r²SCAN+rVV10 run on Tl2O (dithallium oxide) (R-3m) finished: volume = 22.6 Å³ per atom [measured: volume 22.51 Å³/atom (diffraction)]